Calculated properties

MnGa2Se4 in I-4
functional: r²SCAN
calculated band gap E_g: 1.67 eV
measured: band gap 2.67 eV (defective chalcopyrite, single crystal, 0 K, temperature-dependent optical absorption)